According to GGA-PBEsol, orthorhombic La3ReO8 (space group No. 63) has a calculated band gap of 1.83 eV.
According to GGA-PBE, orthorhombic MnFe2Co (space group No. 47) (uniaxial strain ε = -0.75% along [100]) has a calculated band gap of 0.00 eV.
According to r²SCAN, monoclinic HfZrGe2O8 (space group No. 12) (uniaxial strain ε = +0.5% along [010]) has a calculated band gap of 1.91 eV.
At the GGA-PBEsol level, Fe2Co2Ni (space group C2/m) shows a calculated band gap of 0.00 eV.
At the optB88-vdW level, a sheet of Ga6TeSe2S3 (+1.6% uniaxial strain along a shortest lattice vector, other dimensions held) shows a calculated band gap of 1.73 eV.
At the r²SCAN level, HfTi2SiO8 (space group Pmmm) (at 2.5 GPa) shows a calculated band gap of 1.74 eV.
According to GGA-PBE, trigonal MgCdSe2 (space group No. 156) has a calculated band gap of 1.50 eV.
In experiments on Ba2In2O5 (Ima2), the optical gap is 2.94 eV (at an unstated temperature, by diffuse reflectance spectroscopy, on a polycrystal). At the HSE06@PBE level, brownmillerite barium indium oxide shows a calculated band gap of 2.09 eV.
At the BLYP level, orthorhombic HfZrTi2O8 (space group No. 25) shows a calculated band gap of 2.38 eV.
According to GGA-PBE, hexagonal V2InC (space group No. 194) (+3% strain along the [1-100] axis, no transverse cell relaxation) has a calculated band gap of 0.00 eV.
According to GGA-PBE, orthorhombic Li4Mn4PAs3 (space group No. 38) has a calculated band gap of 0.00 eV.
According to HSEsol, cubic Ge3C5 (space group No. 215) has a calculated band gap of 1.98 eV.
According to GLLB-SC, Ge3Si13 (space group Cm) (+1.6% biaxial strain in the (001) plane, other dimensions held) has a calculated band gap of 0.90 eV.
At the WC level, In4SiO8 (space group C2/m) shows a calculated band gap of 1.17 eV.
According to PBEsol+D3(BJ), orthorhombic InGaAlAs3 (space group No. 44) (uniaxial strain ε = -0.5% along [010]) has a calculated band gap of 0.20 eV.
In experiments on unstrained SrTiO3 (cubic perovskite, Pm-3m), the band gap is 3.2 eV. At the HSE level, tausonite (strontium titanium trioxide) (under biaxial strain of +1.6% in the (001) plane) shows a calculated band gap of 3.15 eV.